Calculated properties

crystal; space group; system; functional; remark; result; expt.
tetragonal HfTaNbC3; P4mm; -; PET-OMat-S (machine-learned potential); -; volume 11.7 Å³ per atom; -
trigonal Hf3NbS8; P-3m1; -; r²SCAN+rVV10; -; formation energy -1.69 eV per atom; -
rhombohedral GeBiTe3; R-3; [1-100] axis strained by +4.5%, remaining dimensions unchanged; HSE06+D3(BJ); without LO-TO splitting; highest zone-center phonon frequency 300 cm⁻¹; -
AgPO3; C2/m; -; optB88-vdW; -; volume 11.2 Å³ per atom; AgPO3 (P21/c): volume 13.11 Å³/atom (diffraction)
Hf2N2Se; Immm; -; vdW-DF; doubtful: it includes the strain energy of another functional's geometry; formation energy -1.81 eV per atom; -
tetragonal Ti3Pd5; P4/mmm; (110) in-plane biaxial strain of -0.8%; MEAM (force field); -; volume 15.1 Å³ per atom; -
tetragonal CaLa2CSn; P4/mmm; -; DFT-PBEsol; -; density of states within about 0.4 eV of the Fermi level 0.353 states/eV per atom; -
cubic Ca2Sn; -; [001] axis strained by +2%, remaining dimensions unchanged; DFT (r2SCAN); -; computed band gap 0.84 eV; unstrained Ca2Sn (Pnma): band gap 0.9 eV (298 K)
monoclinic PtAgCu2; P2/m; -; hybrid DFT (HSE06); -; computed band gap 0.00 eV; -
orthorhombic TaSi2; Fddd; shear strain of +2.25% between the [100] and [001] directions; optPBE-vdW; -; "density of states within about 0.2 eV of the Fermi level 0.257 states/eV per atom; energy relative to the unstrained cell 3.173 meV/atom; shear stress 2.966 GPa"; -
KAg2AsCl6; R-3; -; PET-MAD-S 1.6 (machine-learned potential); -; formation energy -1.01 eV per atom; -
monoclinic GeSi3C3Sn; Cm; (010) in-plane biaxial strain of -0.5%; SevenNet-0 (machine-learned potential); -; "energy relative to the unstrained cell 0.517 meV/atom; mean in-plane stress, positive in tension -1.185 GPa"; -
Ti2WNi; Fm-3m; +1.5% uniaxial strain along [001]; MACE-MPA-0 (machine-learned potential); -; lowest optical phonon at the zone centre (negative if imaginary) 171.9 cm⁻¹; -
CuAlS2; P63/mmc; -; mBEEF; -; volume 18.7 Å³ per atom; CuAlS2 (I-42d): volume 18.38 Å³/atom (diffraction)
orthorhombic ordered GeZr0.5Ti0.5O4; Imm2; -; hybrid DFT (HSE06); -; computed smallest direct gap 3.435 eV; -
ZrNb2WS8; P3m1; -; r²SCAN+D3(BJ); -; "density 5.009 g/cm³; mean distance to the nearest neighbour 2.479 Å; lattice constant a 3.344 Å; lattice constant c 24.55 Å; mean distance from the W site to its 6 nearest neighbours 2.446 Å"; -
orthorhombic ZrPd3Au2; Cmmm; -; hybrid DFT (HSE06); -; lowest optical phonon at the zone centre (negative if imaginary) 83.15 cm⁻¹; -
monoclinic Cs2SrPb2Se4; C2/m; -; SevenNet-l3i5 (machine-learned potential); -; formation energy -1.10 eV per atom; -
Pt7Ni2; P-31m; +2.4% biaxial strain in the (11-20) plane; hybrid DFT (HSE06); -; "density of states within about 0.2 eV of the Fermi level 0.490 states/eV per atom; spin polarisation near the Fermi level -15.45 %; largest spin moment on one atom 1.504 μB"; -
TiIr4Al3; I4/mmm; -; DFT (LDA); -; density of states within about 0.2 eV of the Fermi level 0.305 states/eV per atom; -
orthorhombic KNa2P; Pmmn; -; PET-OMAD-S (machine-learned potential); -; volume 27.7 Å³ per atom; -
trigonal SrCr2Sb2; P-3m1; -; DFT-PBEsol; -; bulk modulus 50 GPa; -
monoclinic Cs3RbK2Au3Cl3; Cm; -; DFT-PBEsol; -; bulk modulus 13 GPa; -
tetragonal CoRh2Au; I-4m2; -; DFT-PBEsol; -; volume 13.7 Å³ per atom; -